Simulation summary

sodium nickel oxide Na₂NiO₂ (No. 71), +3% [100] uniaxial strain; DFT-LDA; atomic volume 11.8 Å³/atom [expt.: unstrained Na2NiO2 (Cmc21): volume 11.84 Å³/atom (diffraction)]
ScAlIn2O6 (R3), +1.2% biaxial strain in the (10-10) plane; DFT (r2SCAN); atomic volume 11.4 Å³/atom
Hg₆SeS₂Te₃ (No. 157); Stillinger-Weber (force field); atomic volume 29.6 Å³/atom
B2 HfCo (Pm-3m); DFT (PBEsol); atomic volume 15.2 Å³/atom [expt.: volume 15.84 Å³/atom (diffraction)]
mercury zinc telluride HgZnTe₂ (No. 115); PET-OMat-S (machine-learned potential); atomic volume 33.1 Å³/atom
silver gallium vanadium telluride Ag₂GaVTe₄ (No. 82), +2% [001] uniaxial strain; SevenNet-0 (machine-learned potential); atomic volume 31.5 Å³/atom
In₃GaN₂As₂ (No. 115), +1% biaxial strain parallel to (100); DFT (PBEsol); atomic volume 20.0 Å³/atom
Ga₂B₃N₃P₂ (No. 8), under 10 GPa pressure; PET-MAD-S 1.6 (machine-learned potential); atomic volume 9.8 Å³/atom
PbTiO3 (Pm-3m), at 8 GPa; PBEsol+U; atomic volume 11.8 Å³/atom [expt.: PbTiO3 (P4mm) at ambient pressure: volume 12.68 Å³/atom (298 K, diffraction)]
intermetallic W₇Mo (No. 12); PET-OMAD-S (machine-learned potential); atomic volume 15.7 Å³/atom
Be₃ZnS₂Se₂ (No. 156); DFT (PBEsol); atomic volume 16.8 Å³/atom
CuPt-ordered Ga2AsSb (R3m), at 4.5 GPa; DFT (PBE); atomic volume 25.1 Å³/atom